DFT results

With r2SCAN meta-GGA, we obtain for RbAg3Se2 (rubidium silver selenide) [P-3m1] a CBM effective mass of 0.38 m_0.

With HSE06 hybrid DFT, we obtain for CaMg3Si2 (calcium magnesium silicide) [Pn-3m] an average volume per atom of 23.8 Å³/atom.

With DFT-LDA, we obtain for V3InO6 (vanadium indium oxide) [R3] (remark: doubtful: it includes the strain energy of another functional's geometry) a formation energy from the elements of -2.33 eV atom⁻¹.

With r²SCAN+D3(BJ), we obtain for NBrCl [P-1] (+2.4% biaxial strain in the (100) plane) an average volume per atom of 28.1 Å³/atom.

Calculations on BSe [R-3m] (+2% biaxial strain in the (0001) plane) with PBEsol on HSE06 bands with spin–orbit coupling (remark: doubtful) yield an out-of-plane hole mobility at 300 K (normal to the strain plane) of 626.0 cm² V⁻¹ s⁻¹.

Calculations on intermetallic Ti6PdPt [Pm-3] (+2.25% biaxial strain in the (110) plane) with HSE06 hybrid DFT yield a DOS within ~0.2 eV of E_F of 0.822 states/eV per atom, a strain energy of 8.782 meV/atom and an average of the two in-plane principal stresses (tension taken as positive) of 3.825 GPa.

Calculations on LiLuRuH6 (lithium lutetium ruthenium hydride) [F-43m] with DFT-LDA yield a computed bandgap of 2.58 eV.

With r²SCAN+D3(BJ), we obtain for PdSe2Br6 [P-1] (at 4 GPa) a cell length a of 3.928 Å, a unit-cell parameter b of 7.271 Å, a unit-cell edge length c of 8.558 Å, a calculated density of 5.371 g/cm^3, an average nearest-neighbour interatomic distance of 2.362 Å and a shortest Pd–neighbor distance in the first coordination shell of 2.399 Å.

Calculations on Ba2LiO6I [Fm-3m] with DD-RSH-CAM yield a computed minimum vertical band gap of 6.441 eV.

With r2SCAN meta-GGA, we obtain for cuprite Cu2O (+1% biaxial strain in the (110) plane) a strain energy of 0.325 meV/atom and an average of the two in-plane principal stresses (tension taken as positive) of 0.418 GPa.

Calculations on LuO2 (lutetium oxide) [C2/m] with DD-r²SCANH yield a computed bandgap of 7.06 eV.

With r2SCAN meta-GGA, we obtain for SrMgZnGa2 [I-4m2] a cell length a of 4.410 Å, a unit-cell edge length c of 11.26 Å, a calculated density of 4.804 g/cm^3 and an average nearest-neighbour interatomic distance of 2.763 Å.

With HSE06+D3, we obtain for CdI2-type HfSe2 (-1.6% uniaxial strain along [1-100]) a computed minimum vertical band gap of 2.064 eV, a strain energy of 2.518 meV/atom and a stress along the uniaxial loading direction (positive for tension) of -1.898 GPa. As measured, unstrained HfSe2 (1T, P-3m1) has a smallest direct gap of 2.02 eV (reflectivity).

With SevenNet-l3i5 (machine-learned potential), we obtain for La2Fe2Al2C (lanthanum iron aluminum carbide) [C2/m] (+0.8% biaxial strain in the (001) plane) a lowest q = 0 optical phonon frequency ν_opt (minus sign if imaginary) of 90.79 cm-1.

With r²SCAN+SOC, we obtain for TaNb3Pt [Cm] (remark: doubtful: it includes the strain energy of another functional's geometry) an enthalpy of mixing ΔH_mix from the C2/m end members Nb4Pt and Ta4Pt of -6.079 meV/atom.

With r2SCAN meta-GGA, we obtain for intermetallic Ta2Al3Co3 [C222] (remark: doubtful) a DOS within ~0.4 eV of E_F of 0.639 states/eV per atom, a spin polarisation of the electronic states near the Fermi level of 10.13 %, a maximum zone-centre vibrational frequency of the computational cell of 400.8 cm-1 and a largest local magnetic moment (spin contribution) of 1.524 Bohr magnetons.

Calculations on CoAg2Sr2O2S2 [I4/mmm] with DFT (PBEsol) (remark: without LO-TO splitting) yield an ω_max(Γ) of 491 cm-1.

With DFT-LDA, we obtain for MgAg2SiSe4 [I-42m] a formation energy from the elements of -0.44 eV atom⁻¹.

Calculations on Pb3CdSSeTe2 [Cm] with rev-vdW-DF2 (remark: doubtful) yield a CBM effective mass of 0.25 m_0.

With DFT (PBEsol), we obtain for LiO (lithium oxide) [P42/mmc] a DOS within ~0.2 eV of E_F of 0.425 states/eV per atom, a Drude ħω_p (rms average over x, y and z) of 5.966 eV, a c-axis Drude plasma frequency of 10.11 eV, a directionally averaged resistivity–mean free path product of 12.09 10⁻¹⁶ Ω m², a ρλ perpendicular to the c-axis of 43.28 10⁻¹⁶ Ω m² and an out-of-plane (c-axis) ρλ product of 4.951 10⁻¹⁶ Ω m².

Calculations on Ca2AgAuP2 (calcium silver gold phosphide) [C2/m] with PET-MAD-S 1.6 (machine-learned potential) yield a transverse wave speed c_T in a polycrystalline solid of 2.520 km/s and a θ_D from elastic constants of 303.2 K.

With DFT (PBEsol), we obtain for Gd3GaO (gadolinium gallium oxide) [Pm-3m] (-3.6% uniaxial strain along [001], other dimensions held) (remark: not the ground state) an average nearest-neighbour interatomic distance of 2.498 Å, a shortest Gd–neighbor distance in the first coordination shell of 2.265 Å and a longest Gd–X distance (X = first-shell neighbor) of 2.349 Å.

Calculations on BiGaO3 [R3c] with PET-OMAD-S (machine-learned potential) (remark: without LO-TO splitting) yield an ω_max(Γ) of 657 cm-1.

With PET-OMat-S+D3(BJ) (machine-learned potential), we obtain for Ac2O3 (actinium oxide) [P-3m1] (at 16 GPa) an average volume per atom of 15.4 Å³/atom. When Ac2O3 (P-3m1) at ambient pressure is measured, the volume is 18.16 Å³/atom (diffraction).